According to HSE06 hybrid DFT, K2Na2Zn2PbGe (space group Pmmn) has a calculated energy gap of 0.3 eV.
In the lab, Sr2GaNbO6 (I4/m) shows a band gap of 3.8 eV (powder, diffuse reflectance). At the HSE06 hybrid DFT level, Sr2GaNbO6 (space group I4/m) shows a calculated energy gap of 5.1 eV.
According to evGW0, orthorhombic K₂ZrSiO₅ (space group Pnma) has a calculated energy gap of 6.8 eV.
At the r2SCAN+rVV10 level, defect chalcopyrite HgAl₂Se₄ shows a calculated energy gap of 2.0 eV.
According to HSE06 hybrid DFT, tetragonal TlLaF₄ (space group I4₁/amd) has a calculated energy gap of 5.6 eV.
According to HSE06 hybrid DFT, cubic RbVF₃ (space group Pm-3m) has a calculated energy gap of 4.2 eV.
According to DFT-LDA, cubic V₂CoRu (space group Fm-3m) has a calculated energy gap of 0.0 eV.
According to r2SCAN meta-GGA, rhombohedral Ni₂HfTe₂ (space group R-3m) has a calculated energy gap of 0.0 eV.
At the r2SCAN meta-GGA level, tetragonal Cs₂(BF₄)Cl (space group I4/mcm) shows a calculated energy gap of 5.1 eV.
According to r2SCAN meta-GGA, hexagonal ordered Ba₀.₅Sr₀.₅F₂ (space group P-6) has a calculated energy gap of 7.3 eV.
At the HSE06 hybrid DFT level, LiCaF3 (space group R3c) shows a calculated energy gap of 9.7 eV.
According to r2SCAN+D4, GdCl2 (space group R3m) has a calculated energy gap of 0.6 eV.